Crystal; Symmetry; System; Method; Remark; Incompressibility [GPa]; lab value
Na; I4/mmm, no. 139; -; r2SCAN+SOC; -; 8; Na (Im-3m): bulk modulus 6.61 GPa (299 K, adiabatic)
AgCuIn2Se4; Aem2; -; PET-OMat-S (machine-learned potential); -; 47; -
Zn2SeTe; P3m1; -; LDA; -; 62; -
BaTiO₃; Pm-3m, no. 221; in the unit cell of BaSnO₃; LDA; -; 113; unstrained BaTiO3 (cubic perovskite, Pm-3m): bulk modulus 200 GPa
Fe₃PtNi₈; C2/m, no. 12; -; MACE-MPA-0 (machine-learned potential); -; 216; -
Li2PbWO6; P4/m; -; PET-MAD-S 1.6 (machine-learned potential); -; 135; -
Al5P2As2Sb; I-4m2; -; PBEsol; -; 73; -
Li₃Ag; Fm-3m, no. 225; -; PBE; -; 26; -
InAl2P3; I-4m2; on the lattice of InAl2As3; PBEsol; -; 47; -
W3MoSe8; P-6m2; -; rVV10; -; 51; -
HfVN₂; P-6m2, no. 187; -; PET-OMat-S (machine-learned potential); -; 209; -
Hg₂SSe; P3m1, no. 156; -; r2SCAN; -; 53; -
Pb₃Ge₂Sn; P3m1, no. 156; -; MACE-MPA-0 (machine-learned potential); doubtful: it relaxed to a cell whose proportions differ from the given one's by over 8%; 29; -
Ta₃NbC₄; Pm-3m, no. 221; -; MACE-MPA-0 (machine-learned potential); -; 375; -
Sc₃LaB; Pm-3m, no. 221; -; MACE-MPA-0 (machine-learned potential); -; 54; -
ZrSiC₂; R3m, no. 160; -; PET-OMat-S (machine-learned potential); -; 153; -
Cd₇SSe₂Te₄; Cm, no. 8; -; SevenNet-0 (machine-learned potential); -; 36; -
wurtzite InP; P6₃mc, no. 186; -; r2SCAN; -; 69; InP (F-43m): bulk modulus 71 GPa (from measured elastic constants)
Y₃Sc₂GaN₆; P3m1, no. 156; -; PET-OMat-S (machine-learned potential); -; 169; -
MoSSe; P-3m1; -; GFN1-xTB (tight binding); doubtful: it relaxed to a cell whose proportions differ from the given one's by over 8%; 47; -
PtCo₃GeSi₃; Pm, no. 6; -; MACE-MPA-0 (machine-learned potential); -; 178; -
In₂GaAlO₆; P-6m2, no. 187; -; SevenNet-l3i5 (machine-learned potential); -; 171; -
KLiS; P6₃/mmc, no. 194; -; r2SCAN; -; 30; -
CoPtNi; I4mm, no. 107; -; PET-OMat-S (machine-learned potential); -; 191; -